Computed values

Within r2SCAN, Cs2N2F (C2/m) is found to have a mass per unit volume of 3.96 g/cm3 and a formation energy with respect to competing phases of 23 meV/atom. Experiment gives Gd2Si2O7 (Pna21) a density of 5.46 g/cm³ (X-ray density). gadolinium disilicate (Gd2Si2O7) (#14) was studied in r2SCAN, where its mass per unit volume equals 6.14 g/cm3, its formation energy with respect to competing phases equals 12 meV/atom and its cohesive energy per atom equals 6.82 eV atom⁻¹. Mg2CdO3 (P-3m1) was studied in phonons at Γ and the response to a field (r2SCAN), where its low-frequency dielectric constant used as input to AMSET equals 13.0 and its effective polar optical phonon energy equals 73 meV. Rb2Te2 (#189) was studied in r2SCAN+rVV10, where its modulus of rigidity equals 7 GPa and its tensile modulus equals 17 GPa. BiNi6Sc12 (#204) was studied in r2SCAN, where its formation enthalpy equals -0.41 eV atom⁻¹. Y2BaSe4 (#62) was studied in a fit to the RPA's screening (on r2SCAN's bands), where its inverse screening length equals 1.22 Å⁻¹. TiNiZn3 (Pm-3m) was studied in r2SCAN, where its spectral bandwidth of optical hyperbolicity equals 0.00 eV, its chroma C* equals 7, its L* equals 75.8, its red–green coordinate a* equals -5, its b* equals 5 and its minimum ħω_p over polarizations equals 2.84 eV. Mn2Ag3Ba4O4S4(011) surface (#72) was studied in r2SCAN, where its specific surface energy equals 0.58 J m-2. Within Boltzmann equation in PBEsol, FeSb4 (#12) (temperature: 300) (remark: without scattering by electrons; metallic, and in good metals electrons carry most of the heat; the lattice part leaves out scattering by electrons, so may be too high) is found to have a mean κL at 300 K (BTE, PBEsol) of 9.47 W/m·K, a phonon thermal conductivity κph in the direction where it is lowest, from the Boltzmann equation with the PBEsol functional at 300 K of 8.28 W/m·K and a PBEsol-BTE phonon thermal conductivity anisotropy factor (maximum/minimum) at T = 300 K of 1.35. In5Ir (#140) was studied in PBEsol, where its formation enthalpy equals -0.10 eV atom⁻¹. Within HSE06, Cd2MgO3 (#63) is found to have a calculated band gap of 1.69 eV. Experimentally, Ca3(BO3)2 (R-3c) has a volume of 11.59 Å³/atom (diffraction). Within r2SCANh, tricalcium diborate (Ca3(BO3)2) (#167) is found to have an average volume per atom of 11.4 Å^3/atom. HgCa2Se3 (#9) was studied in r2SCAN+rVV10, where its calculated band gap equals 2.02 eV. Hf2Fe2Ca3SiO12 (#142) was studied in r2SCAN+U, where its average volume per atom equals 12.5 Å^3/atom. Within an independent-particle absorption spectrum (r2SCAN, shifted to HSE06's gap), Ba3Ge6O9N4 (#143) (gap: HSE06, wavelength: 589, thickness: 500) is found to have a calculated blueshift of the optical absorption onset from the electronic band gap of 0.53 eV, a RI at 589 nm of 1.86 and a refractive-index anisotropy at 589 nm of 0.011. In the lab, YAlO3 (Pnma) shows an electronic permittivity of 3.677 (orthorhombic distorted perovskite (Pbnm), single crystal, along a, 300 K, spectroscopic ellipsometry). yttrium monoaluminate perovskite was studied in r2SCAN, where its ε∞ (r2SCAN) equals 3.84. calcium pyrovanadate (Ca2V2O7) (#2) was studied in r2SCAN, where its largest principal value of the r2SCAN BTE lattice thermal conductivity tensor at 300 K equals 3.18 W/m·K. Within r2SCAN+rVV10, chekhovichite (Bi2Te4O11) is found to have a maximum acousto-optical figure of merit n⁶p²/(ρv³) for longitudinal sound waves of 28.40 10⁻¹⁵ s³/kg, a max. Brillouin FOM (n⁷p²/ρv) of 690.6 10⁻⁹ m² s/kg, an orientation-averaged dn/dp of 21.27 10⁻³ per GPa and a maximum stress-optic coefficient of 12.56 per TPa. Cu2CoSiO5 (C2/m) (temperature: 300) was studied in Boltzmann equation in PET-OMat, on a structure that the potential relaxed and DFT didn't (remark: without scattering by spins), where its κL along b at 300 K (BTE, MLIP) equals 2.17 W/m·K and its κL,c(300 K) from MLIP + phonon BTE equals 3.99 W/m·K. Within r2SCAN, Cr5Ba5O14(10-12) surface (#164) is found to have a specific surface energy of 0.87 J m-2. Within r2SCAN+rVV10, HoTi6Sn4 (R-3m) is found to have a modulus of rigidity of 56 GPa and a tensile modulus of 142 GPa. Ti5LaSr4O15 (#12) was studied in G₀W₀@r2SCAN, where its reduction in band dispersion at EF by G₀W₀ corrections to r²SCAN equals 3 %, its occupied band width W_occ (G0W0 starting from r²SCAN) equals 0.29 eV and its quasiparticle residue ZF at the Fermi surface in G₀W₀ starting from r2SCAN equals 0.555. Within derived from AMSET without the carriers' screening of phonons (r2SCAN's bands fitted to HSE06's, with spin-orbit coupling), and from the phonons' Boltzmann equation (r2SCAN+rVV10), ZnMgS2 (#115) is found to have a ZT_max (n-type, T = 900 K, κph scaled from 300 K) of 0.064. Within AMSET (on r2SCAN's bands), 3R-copper scandium oxide is found to have an electron mobility in the photodiode of 74.3 cm² V⁻¹ s⁻¹ and a hole drift mobility in the photodiode of 11.9 cm² V⁻¹ s⁻¹.